* 1T-SnSe2 in P-3m1: DD-r2SCANH calculated band gap Eg 1.45 eV; vs lab value: band gap = 1.0 eV (n-type)
* NaAg2InCl6 in R3, -4.5% biaxial strain in the (0001) plane, other dimensions held: HISS calculated smallest valence-to-conduction band gap at the same k-point 4.190 eV
* ZrRuFeSi in Imm2: HSE06 atomic volume 13.8 Å³/atom
* CaAgCuSi2 in I-4m2, at 6 GPa: r²SCAN lattice constant a 4.055 Å, cell parameter along the c axis 10.09 Å, mass density 5.356 g/cm^3, mean nearest-neighbour (NN) spacing 2.509 Å, shortest bond length from Ca to its first coordination sphere 3.085 Å, distance from Ca to its farthest first-shell neighbor 3.237 Å
* LaNi2P2 in I4/mmm, at 7.5 GPa: optB88-vdW near-Fermi-level density of states (DOS, window half-width ≈ 0.2 eV) 0.361 states/eV per atom
* ordered SrTe0.5S0.5 in P4/mmm: PET-OMat-S+D3(BJ) (machine-learned potential) energy relative to the composition-weighted average of SrS and SrTe in their Fm-3m forms 103.2 meV per atom
* LiNbO3-type ZnGeO3 in R3c: PBEsol static dielectric constant κ 18.9
* ordered Ge0.3Si0.7 in R3m, biaxially strained by +1.5% in the (0001) plane: PBEsol (remark: without LO-TO splitting) highest Γ-point phonon frequency 485 cm^-1; vs lab value: Ge0.3Si0.7 (alloy, Fd-3m): highest zone-centre phonon = 499 cm⁻¹ (film, Raman)
* Li3MoO3F3 in R3, (0001) in-plane biaxial strain of +2%, no out-of-plane cell relaxation: DD-PBE0 calculated band gap Eg 7.36 eV
* ordered Sn0.875Si0.125 in P-43m: LDA calculated band gap Eg 0.00 eV
* YAuOS in R-3m: GAM formation energy per atom -1.48 eV/atom
* Sr4NiAu in P4/mmm: rev-vdW-DF2 formation energy per atom -0.24 eV/atom
* Ti6O in Cmmm: HSE12 near-Fermi-level density of states (DOS, window half-width ≈ 0.2 eV) 0.402 states/eV per atom
* tetragonal AgGaS2: PBEsol on HSE06 bands with spin–orbit coupling spherically averaged electron mobility μn (300 K) 462.4 cm² V⁻¹ s⁻¹, electron mobility perpendicular to the c axis at 300 K 460.9 cm² V⁻¹ s⁻¹, electron mobility μe in the c direction at 300 K 465.5 cm² V⁻¹ s⁻¹, directionally averaged hole mobility at 300 K 33.67 cm² V⁻¹ s⁻¹, hole mobility in the ab plane at 300 K 26.95 cm² V⁻¹ s⁻¹, hole mobility along the c axis at 300 K 47.11 cm² V⁻¹ s⁻¹
* Mo in R-3m: r²SCAN (ρλ)_ab 4.625 10⁻¹⁶ Ω m², ρ0λ along c 6.045 10⁻¹⁶ Ω m²
* Ca3PCl3 in Cmmm: PBEsol atomic volume 25.4 Å³/atom; vs lab value: Ca3PCl3 (Pm-3m): volume = 26.22 Å³/atom (diffraction)
* Ba3SiSe2S2O in Cm: HSE06 calculated band gap Eg 3.68 eV
* τ-MnAl in P4/mmm, ε_[100] = +1%, uniaxial: HSE06 (remark: doubtful; without LO-TO splitting) highest Γ-point phonon frequency 265 cm^-1
* Li2WO4 in Fd-3m: r²SCAN mass density 5.789 g/cm^3, mean nearest-neighbour (NN) spacing 1.889 Å, lattice constant a 8.437 Å, average distance from the Li site to its 6 nearest neighbors 2.128 Å
* SiB in R3m: PBEsol calculated band gap Eg 0.00 eV
* TiAgZn2 in Fm-3m, same cell size and shape as ZrAgZn2: PBEsol+DMFT calculated band gap Eg 0.00 eV
* ordered Sr0.5Ca0.5Mg2GaSn in Amm2: HSE12 atomic volume 25.4 Å³/atom
* HfNbSi2O7 in C2: TM (remark: doubtful: it includes the strain energy of another functional's geometry) formation energy per atom -2.70 eV/atom
* Ti3Ru4Ta in Pmmm: MACE-MPA-0 (machine-learned potential) formation energy per atom -0.66 eV/atom
* TiSnS3Se in Pm: LDA atomic volume 20.6 Å³/atom
* Sc2AlN3 in P-3m1: PBEsol C33 482.7 GPa, C44 146.5 GPa, Voigt-Reuss-Hill Poisson ratio ν_VRH 0.217, polycrystalline longitudinal sound velocity 10.05 km s⁻¹, isotropic aggregate VS 6.042 km s⁻¹, ΘD (elastic) 916.4 K
* L12 Ni3Ga: PBEsol magnetization M 0.19 μB per atom; vs lab value: Ni3Ga (Pm-3m): saturation moment per atom = 0.122 μB (doped with 1 at.% Fe; printed per Fe atom, magnetization)
* In2AlP2As in P3m1, biaxially strained by -1.5% in the (0001) plane: GFN1-xTB (tight binding) energy difference ΔE with respect to the unstrained lattice 4.201 meV per atom, avg. in-plane stress (+ = tension) -1.848 GPa
* BaLaIr2Ge2 in P4mm: vdW-DF-C09 near-Fermi-level density of states (DOS, window half-width ≈ 0.2 eV) 0.507 states/eV per atom
* Cu4ZrTe4 in I-42m: r²SCAN atomic volume 24.8 Å³/atom
* MoNiAl2 in P4/mmm: PBEsol (remark: doubtful: differences from other cells or methods may come from unequal k-meshes, smearings or other settings) polycrystalline shear modulus in the Voigt-Reuss-Hill approximation 81.68 GPa, Young's modulus E in the Hill approximation 212.5 GPa, C11 248.6 GPa, C12 139.2 GPa, C13 145.6 GPa, C33 243.7 GPa
* LuSb2O4Cl in P4/mmm, biaxially strained by +1.6% in the (100) plane: r2SCAN+D3(BJ) static dielectric constant κ 38.2